First-principles data

- HfZrSe$_2$Te$_2$ (P2/m): r²SCAN+D3(BJ) calculated electronic band gap 0.00 eV
- HgZn4SeTe4 (Cm), -0.75% biaxial strain in the (001) plane: hybrid DFT (HSE06) largest Te–ligand distance in the first coordination shell 2.809 Å, ε$_⊥$ (normal to the (001) plane) 0.789 %
- Pt$_3$Ge (Pm-3m), in the unit cell of Ni$_3$Ge: PET-OMat-S (machine-learned potential) lowest optical-branch frequency at the BZ center (negative for an imaginary mode) 174.2 cm^-1
- Ti$_3$Cd$_2$ (R-3m), in the unit cell of Ti$_3$Al$_2$: WC net magnetic moment μ 0.42 μ_B/atom
- AgIn$_2$Ga (Cm): BEEF-vdW volume 23.7 Å³ per atom
- HfPdSi (C2/m): PET-OMAD-S (machine-learned potential) G$_{VRH}$ 80.54 GPa, Young's modulus (Voigt–Reuss–Hill average) 208.2 GPa, ΔE (vs. Pnma phase) 90.51 meV per atom, Hill-averaged Poisson ratio 0.293, longitudinal sound speed in the polycrystalline material 5.021 km s⁻¹, transverse sound velocity v$_t$ of the polycrystalline aggregate 2.717 km s⁻¹
- tetragonal Al2GaInSb4 (I-4, No. 82): LAK calculated minimum direct band gap 1.202 eV
- K$_2$CO$_3$ (P6$_3$/mcm): hybrid DFT (HSE06) calculated minimum direct band gap 6.023 eV
- CaAu$_2$InS$_4$ (I-42m): DFT (r2SCAN) mass density 6.436 g/cc, mean nearest-neighbour distance 2.548 Å, a-axis lattice constant 6.936 Å, cell parameter along the c axis 7.263 Å, mean distance d$_{avg}$ of the 4 nearest atoms from the Au site 2.515 Å
- Cd$_3$ZnSTe$_3$ (R3m), +1.5% isotropic strain within the (11-20) plane: DFT-PBEsol lowest optical-branch frequency at the BZ center (negative for an imaginary mode) 25.19 cm^-1
- Co$_2$NiAl$_3$ (C2/m): BEEF-vdW E$_{form}$ -0.43 eV atom⁻¹
- HgZn2Se3 (Imm2): Stillinger-Weber (force field) volume 24.4 Å³ per atom
- ScAuO$_2$ (P6$_3$/mmc): PBE0+SOC volume 13.8 Å³ per atom
- A15 V$_3$Si: DFT (r2SCAN) volume 12.8 Å³ per atom [lab value: volume = 13.03 Å³/atom (diffraction)]
- InGa3P2Bi2 (Pm): DFT-PBEsol E$_{form}$ -0.03 eV atom⁻¹
- Na$_3$VO$_4$ (P-43m): DFT (r2SCAN) E$_{form}$ -2.34 eV atom⁻¹ [lab value: Na3VO4 (phase not stated): formation enthalpy = -1768 kJ/mol (298 K)]